{"compound": "TiIr4Al5", "space_group": "P4/mmm, no. 123", "method": "PBEsol", "volume [Å³/atom]": 13.9}
{"compound": "RbCaSbI6", "space_group": "P312, no. 149", "method": "r²SCAN", "volume [Å³/atom]": 48.7}
{"compound": "Mo2IrRh", "space_group": "Pmm2, no. 25", "method": "PET-OMat-S (machine-learned potential)", "volume [Å³/atom]": 14.8}
{"compound": "ZrMnCoGe", "space_group": "F-43m, no. 216", "system": "(001) plane strained biaxially by +3%", "method": "r2SCAN+rVV10", "volume [Å³/atom]": 13.9}
{"compound": "CaPtPb2O6", "space_group": "Cmmm, no. 65", "system": "at p = 2.5 GPa", "method": "PET-OMat-S (machine-learned potential)", "volume [Å³/atom]": 14.5}
{"compound": "Na2PbSb2", "space_group": "Ibam, no. 72", "method": "PBEsol", "volume [Å³/atom]": 32.4}
{"compound": "Ca4O3S", "space_group": "I-42m, no. 121", "system": "at p = 12 GPa", "method": "r²SCAN", "volume [Å³/atom]": 15.5}
{"compound": "In2GaAlP4", "space_group": "P3m1", "system": "at 2 GPa", "method": "r²SCAN", "volume [Å³/atom]": 22.5}
{"compound": "LaMg2As2", "space_group": "C2/m, no. 12", "method": "PBEsol", "volume [Å³/atom]": 23.6}
{"compound": "Ba3Pd3Zn3CdSi2", "space_group": "Cm, no. 8", "method": "MACE-MPA-0 (machine-learned potential)", "volume [Å³/atom]": 25.3}
{"compound": "Sr2Au2SSeF2", "space_group": "P4mm, no. 99", "method": "SevenNet-l3i5 (machine-learned potential)", "volume [Å³/atom]": 19.8}
{"compound": "MgAg2Al2", "space_group": "C2/m, no. 12", "system": "at p = 3 GPa", "method": "EAM (force field)", "remark": "doubtful: it relaxed to a cell whose proportions differ from the given one's by over 8%", "volume [Å³/atom]": 17.7}
{"compound": "CsTaF6", "space_group": "Fm-3m, no. 225", "method": "SCAN", "volume [Å³/atom]": 29.2}
{"compound": "BaSr2Cu6Ga3", "space_group": "C2/m", "method": "MACE-MPA-0 (machine-learned potential)", "volume [Å³/atom]": 22.2}
{"compound": "YCuTl5", "space_group": "P4/mmm", "method": "PBEsol", "volume [Å³/atom]": 24.4}
{"compound": "In7As3Sb4", "space_group": "R3m, no. 160", "method": "PBEsol", "volume [Å³/atom]": 31.8}
{"compound": "KNO3", "space_group": "R32", "method": "vdW-DF-cx", "volume [Å³/atom]": 17.0, "measured": "KNO3 (R3m): volume = 15.53 Å³/atom (298 K, diffraction)"}
{"compound": "InGeBi", "space_group": "Cm, no. 8", "method": "PBEsol", "volume [Å³/atom]": 25.0}
{"compound": "CdAl4Sb4Te", "space_group": "R3m, no. 160", "method": "PET-OMAD-S (machine-learned potential)", "volume [Å³/atom]": 30.0}
{"compound": "NbRhSn half-Heusler", "method": "LDA", "volume [Å³/atom]": 18.7, "measured": "volume = 19.21 Å³/atom (diffraction)"}
{"compound": "CaRu2SiP", "space_group": "I4mm, no. 107", "method": "PBEsol", "volume [Å³/atom]": 16.0}
{"compound": "cubic BaSnO3", "space_group": "Pm-3m, no. 221", "method": "r²SCAN", "volume [Å³/atom]": 14.1, "measured": "volume = 13.87 Å³/atom (diffraction)"}
{"compound": "TaWMo4", "space_group": "Cmmm, no. 65", "system": "(010) plane strained biaxially by -2%", "method": "HSE06", "volume [Å³/atom]": 15.4}
{"compound": "Y2ZnAl", "space_group": "Immm, no. 71", "method": "PBEsol", "volume [Å³/atom]": 22.4}
{"compound": "Cu2NiSnO4", "space_group": "P2/m", "method": "PBEsol", "volume [Å³/atom]": 12.0}
{"compound": "Mg6AlSn", "space_group": "P4/mmm, no. 123", "method": "r²SCAN", "volume [Å³/atom]": 21.3}
{"compound": "KLi2Bi", "space_group": "Pmmn", "method": "MS2", "volume [Å³/atom]": 28.7}
{"compound": "Ga4NPAs2", "space_group": "P-42m, no. 111", "method": "PET-MAD-S 1.6 (machine-learned potential)", "volume [Å³/atom]": 18.8}
{"compound": "Ga3Al2P3As2", "space_group": "Imm2, no. 44", "method": "r²SCAN", "volume [Å³/atom]": 21.3}
{"compound": "Ti6Zn2C", "space_group": "P-62m, no. 189", "method": "r2SCAN+SOC", "volume [Å³/atom]": 14.7}
{"compound": "Au3Ag3Sn2", "space_group": "P-6m2", "method": "r²SCAN", "volume [Å³/atom]": 19.0}
{"compound": "Tl4O4ClFI2", "space_group": "Fmm2, no. 42", "method": "LDA", "volume [Å³/atom]": 21.8}